- VPd<sub>3</sub> (Fmmm): PBEsol V/N 14.0 A^3/atom; vs experiment: VPd3 (I4/mmm): volume = 14.34 Å³/atom (diffraction)
- Sc5GeS4 (I4/m): revTPSS V/N 18.2 A^3/atom
- BaSn2O3 (C2/c), at 2 GPa: r2SCAN V/N 20.0 A^3/atom
- Lu<sub>3</sub>NiGa<sub>2</sub>Al<sub>3</sub> (P-62m): r2SCAN V/N 18.3 A^3/atom